At the hybrid DFT (HSE06) level, MgCs$_{2}$I$_{3}$Br (space group Immm) (remark: doubtful: it includes the strain energy of another functional's geometry) shows a mixing energy relative to Cs$_{2}$MgBr$_{4}$ and Cs$_{2}$MgI$_{4}$ in the I4/mmm structure of -3.600 meV per atom.
According to DFT (r2SCAN), CsLaIn2I6 (space group No. 146) (biaxially strained by -0.8% in the (0001) plane) has a lowest optical phonon frequency at Γ (imaginary shown as negative) of 18.88 cm^-1, a ⟨ε$_{∞}$⟩ of 4.072 and a long-wavelength index of refraction (isotropic average) of 2.018.
According to DFT-PBEsol, InY$_{5}$N$_{6}$ (space group P2/m) ((010) biaxial strain, ε = +1.6%) (remark: without LO-TO splitting) has a highest phonon wavenumber at q = 0 (without LO–TO splitting) of 551 cm^-1.
At the DFT-PBEsol level, hcp Ru (space group P6$_{3}$/mmc) (uniaxial [1$\bar{1}$00] strain of -2%) shows a mean density of states in a window of roughly ±0.2 eV centred on E$_{F}$ of 0.778 states/eV per atom, a mean Fermi velocity ⟨v$_{F}$⟩ of 6.717 10⁵ m/s and a σ$_{uniaxial}$ (tensile > 0) of -11.58 GPa.
At the DFT (r2SCAN) level, Sn$_{2}$PbTe$_{3}$ (space group Immm) shows a cell parameter a of 4.543 Å, a cell parameter along the b axis of 6.428 Å, a c lattice constant of 13.64 Å, a ρ of 6.895 g/cm³, a nearest-neighbor distance averaged over all atoms of 3.189 Å and a mean Te–neighbor distance (6 nearest neighbors) of 3.215 Å.
According to PET-OMAD-S (machine-learned potential), InScCaMg (space group F$\bar{4}$3m) has a longitudinal wave velocity of the polycrystalline aggregate of 4.556 km/s, a v$_{t}$ (polycrystal) of 2.577 km/s and a Debye temperature Θ$_{D}$ from the average sound velocity of 293.6 K.
At the rev-vdW-DF2 level, GaSrN (space group P4/nmm) (-3% [100] uniaxial strain, lateral dimensions fixed) shows a mean density of states in a window of roughly ±0.2 eV centred on E$_{F}$ of 0.174 states/eV per atom, a strain energy of 5.955 meV per atom and a σ$_{uniaxial}$ (tensile > 0) of -3.434 GPa.
According to HSE06+D3(BJ), BiSeCl (space group P21/m) has a calculated band gap of 1.6 eV.
According to DFT (r2SCAN), Mn$_{5}$S$_{2}$Te$_{3}$ (space group R3m) (remark: not the ground state) has a net magnetization of 2.5 μ_B/atom.
At the DFT-PBEsol level, In$_{2}$Ag (space group R$\bar{3}$m) shows a cell volume per atom of 22 Å^3/atom. In the lab, In2Ag (I4/mcm) shows a volume of 22.17 Å³/atom (diffraction).
At the r2SCAN+D3(BJ) level, Sn$_{2}$VS$_{6}$ (space group R$\bar{3}$) (fixed ZrSn$_{2}$S$_{6}$ cell) shows a mean density of states in a window of roughly ±0.2 eV centred on E$_{F}$ of 0.383 states/eV per atom.
According to DFT-PBEsol, Sn2Cd3SSe4 (space group Imm2) has a conduction-band effective mass of 0.33 m_e.
At the DFT (LDA) level, RuW (space group Pm$\bar{3}$m) (remark: doubtful) shows a cell volume per atom of 15 Å^3/atom.
At the DFT-PBEsol level, Al$_{2}$Y$_{2}$Se (space group R$\bar{3}$m) (remark: without LO-TO splitting) shows a highest phonon wavenumber at q = 0 (without LO–TO splitting) of 454 cm^-1.
According to DFT-PBEsol, LiSbS (space group C2/m) (at 3 GPa) has a lowest optical phonon frequency at Γ (imaginary shown as negative) of 69.11 cm^-1.
At the TASK level, Ga$_{2}$InSb$_{2}$As (space group Imm2) shows a conduction-band effective mass of 0.04 m_e.